Computed values

| compound | space group | expt. | method | birefringence | refractive index |
|---|---|---|---|---|---|
| triclinic bismuth iron gallium oxide (Bi2FeGaO6) | P1, no. 1 | - | HSE06, on the structure from r²SCAN+U, of the electrons alone, at long wavelengths | 0.160 | 2.267 |
| defect chalcopyrite ZnGa2Te4 | I-4 | - | r²SCAN, of the electrons alone, at long wavelengths | 0.032 | 2.988 |
| orthorhombic ordered Mg0.2Zn0.8O | Cmc2_1, no. 36 | - | r²SCAN, of the electrons alone, at long wavelengths | 0.024 | 1.972 |
| monoclinic indium aluminum antimonide (InAl2Sb3) | Cc, no. 9 | - | r²SCANh, of the electrons alone, at long wavelengths | 0.019 | 3.272 |
| monoclinic zinc tantalum oxide (Zn3Ta2O8) | C2/c, no. 15 | - | HSE06, of the electrons alone, at long wavelengths | 0.063 | 1.958 |
| tetragonal AgInGeSe4 | I-4, no. 82 | - | r²SCAN, of the electrons alone, at long wavelengths | 0.003 | 2.806 |
| orthorhombic barium zinc oxide (BaZn2O3) | Pna2_1, no. 33 | - | r²SCAN, of the electrons alone, at long wavelengths | 0.029 | 2.001 |
| calcite-type FeBO3 | - | refractive index 2.1 (calcite type, single crystal, at 525 nm) | HSE06, on the structure from r²SCAN+U, of the electrons alone, at long wavelengths | 0.069 | 2.103 |
| Ba2LuBiO6 | R-3 | - | r²SCAN, of the electrons alone, at long wavelengths | 0.012 | 2.145 |
| monoclinic SrLaZnRuO6 | Pc, no. 7 | - | HSE06, on the structure from r²SCAN, of the electrons alone, at long wavelengths | 0.023 | 2.304 |
| Sc2W3O12 | Pbcn | - | HSE06, of the electrons alone, at long wavelengths | 0.020 | 1.676 |
| cubic Zn2Ge3O8 | P4_332, no. 212 | - | r²SCAN0, of the electrons alone, at long wavelengths | 0.000 | 1.826 |
| rhombohedral manganese tungsten oxide (Mn3WO6) | R-3, no. 148 | - | HSE06, on the structure from r²SCAN+U+rVV10, of the electrons alone, at long wavelengths | 0.023 | 2.186 |
| orthorhombic magnesium cadmium selenide (Mg2CdSe3) | Cmc2_1, no. 36 | - | HSEsol, of the electrons alone, at long wavelengths | 0.021 | 2.186 |
| X2-Sc2SiO5 | - | refractive index 1.82 (monoclinic C2/c, single crystal, least principal value) | r²SCAN0, of the electrons alone, at long wavelengths | 0.022 | 1.807 |
| tetragonal rubidium platinum oxide (Rb3PtO4) | I4/mmm, no. 139 | - | HSE06, on the structure from r²SCAN, of the electrons alone, at long wavelengths | 0.588 | 1.995 |
| monoclinic strontium zinc vanadium oxide (SrZnV2O7) | P2_1/c, no. 14 | - | r²SCAN+U, of the electrons alone, at long wavelengths | 0.174 | 1.940 |
| monoclinic yttrium platinum fluoride (YPtF7) | P2_1, no. 4 | - | r²SCAN0, of the electrons alone, at long wavelengths | 0.014 | 1.546 |
| rhombohedral barium vanadium oxide (Ba8V7O22) | R-3m, no. 166 | - | PBEsol+U, on the structure from r²SCAN+U, of the electrons alone, at long wavelengths | 0.340 | 2.695 |
| orthorhombic barium chromium oxide (Ba3CrO6) | Cmc2_1, no. 36 | - | r²SCAN, of the electrons alone, at long wavelengths | 0.234 | 1.999 |
| orthorhombic Cu2ZnSiS4 | Pmn2_1, no. 31 | - | r²SCAN, of the electrons alone, at long wavelengths | 0.095 | 2.587 |
| luzonite-type InGa3P4 | P-43m | - | r²SCANh, of the electrons alone, at long wavelengths | 0.000 | 3.002 |
| trigonal yttrium silver selenide (YAg3Se3) | P-31m, no. 162 | - | HSE06, of the electrons alone, at long wavelengths | 0.144 | 2.758 |
| triclinic strontium aluminum oxide (Sr3Al2O6) | P1, no. 1 | Sr3Al2O6 (Pa-3): refractive index 1.728 (powder, at 589 nm, grain immersion) | HSE06, of the electrons alone, at long wavelengths | 0.013 | 1.638 |